Simulation summary

According to GGA-PBEsol, Al4Sb3As (P-43m) has an atomic volume of 28 Å³/atom.
At the PBE+D3(BJ) level, monoclinic NbWS2Te2 (Pm, #6) shows an atomic volume of 21 Å³/atom.
As measured, ScAlO3 (Pnma) has a volume of 9.30 Å³/atom (293 K, diffraction). At the rigid-ion Morse (force field) level, orthorhombic perovskite ScAlO3 shows an atomic volume of 9 Å³/atom.
As measured, CdSiO3 (P21/c) has a volume of 12.62 Å³/atom (293 K, diffraction). At the GGA-PBE level, rhombohedral CdSiO3 (R32, #155) shows an atomic volume of 11 Å³/atom.
At the PBE+D3(BJ) level, Al4B4N4As3P (P-6m2) shows an atomic volume of 15 Å³/atom.
At the r²SCAN level, tetragonal WSO2 (P4/mmm, #123) shows an atomic volume of 17 Å³/atom.
According to r²SCAN, monoclinic SnGe2CSi8 (Cm, #8) has an atomic volume of 20 Å³/atom.
According to GGA-PBEsol, triclinic Y2TaNbO8 (P-1, #2) has an atomic volume of 13 Å³/atom.
At the PET-OMAD-S+D3(BJ) (machine-learned potential) level, orthorhombic WMoSTe2Se (Pmn2_1, #31) shows an atomic volume of 20 Å³/atom.
At the rev-vdW-DF2 level, monoclinic SnGeBi4Se8 (Cm, #8) shows an atomic volume of 28 Å³/atom.
According to bond-order (force field), orthorhombic Cd3SeTe2 (Imm2, #44) has an atomic volume of 32 Å³/atom.
At the GGA-PBE level, B27 TiSi shows an atomic volume of 15 Å³/atom.
According to MACE-MPA-0 (machine-learned potential), rhombohedral Hg3Zn2Se2Te3 (R3m, #160) has an atomic volume of 32 Å³/atom.
According to PBE+D3(BJ), orthorhombic WTe2 (Pmn2_1, #31) has an atomic volume of 25 Å³/atom.
According to PBE+D3(BJ), monoclinic TaSnSe4 (P2/m, #10) has an atomic volume of 24 Å³/atom.
At the r²SCAN level, monoclinic Ti3Cr2N5 (C2/m, #12) shows an atomic volume of 9 Å³/atom.